orthorhombic ZnGeN2 (space group No. 33), uniaxial [001] strain of +2% by RS-DDH => calculated band gap 3.10 eV [experimental value: unstrained ZnGeN2 (orthorhombic, Pna21): band gap = 3.3 eV (direct)]
Al3Ga5Se5S3 (space group No. 156), uniaxial [1-100] strain of -0.75% by TASK => calculated band gap 1.83 eV
Al5In2As4P3 (space group No. 160), at 2 GPa by HSE06 => calculated band gap 1.38 eV
SnSeO (space group No. 144), (0001) plane strained biaxially by +1%, remaining dimensions unchanged by r2SCAN => calculated band gap 1.46 eV
NiPt2Fe3 (space group No. 12) by HSE06 => calculated band gap 0.00 eV
SnPtMn (space group No. 216), at the lattice parameters of UPtSn by HSE03 => calculated band gap 0.00 eV
MnPtY (space group No. 51), at the lattice parameters of YNiMn by HSE06 => calculated band gap 0.00 eV
KMgCuO2 (space group P2/c) by r2SCAN => calculated band gap 1.83 eV
Sn3MnSr (space group No. 221), at the lattice parameters of SrMnGa3 by HSE06 => calculated band gap 0.00 eV
Pb2CaB6O12 (space group R-3), -2.25% biaxial strain in the (0001) plane, other dimensions held by HSE06 => calculated band gap 5.50 eV
Pt4Se7Te (space group No. 156) by r2SCAN+D3(BJ) => calculated band gap 0.00 eV
BiCd2AcO6 (space group No. 146), (0001) plane strained biaxially by -1.2% by HSEsol => calculated band gap 2.22 eV
TaLaN2O (space group No. 69), (001) plane strained biaxially by -1.5% by PBE0 => calculated band gap 2.36 eV [experimental value: unstrained TaLaN2O (monoclinic perovskite, C2/m): band gap = 1.95 eV (powder, UV-vis diffuse reflectance)]
CdBaPCl (space group No. 160), at the lattice parameters of BaSrPCl by GLLB-SC => calculated band gap 1.96 eV
Fe3B (space group No. 121), (001) plane strained biaxially by -3% by r2SCAN => calculated band gap 0.00 eV
Sn3Pb4S6Se (space group No. 8), uniaxial [010] strain of -1% by HSE06 => calculated band gap 0.41 eV
Mg2SiO4 (space group No. 164), [1-100] axis strained by -2.25%, remaining dimensions unchanged by HSE06 => calculated band gap 6.78 eV [experimental value: unstrained Mg2SiO4 (forsterite, Pnma): band gap = 7.8 eV]
V2TaHfGe2 (space group No. 99) by LAK => calculated band gap 0.00 eV
Al7PAs2Sb4 (space group No. 160), at 4 GPa by r2SCAN0 => calculated band gap 1.95 eV
GaCd2CuTe4 (space group No. 121) by HSE03 => calculated band gap 1.12 eV
C10O10Re2 (space group No. 15) by HSE06 => calculated band gap 3.79 eV
Co2Y4Mg3 (space group No. 10), uniaxial [100] strain of -0.75% by HSE06 => calculated band gap 0.00 eV
Al3RhNi2 (space group No. 156) by HSE03 => calculated band gap 0.00 eV
Ti2ZrHfSi8 (space group No. 6), (100) plane strained biaxially by -0.8% by optB88-vdW => calculated band gap 0.00 eV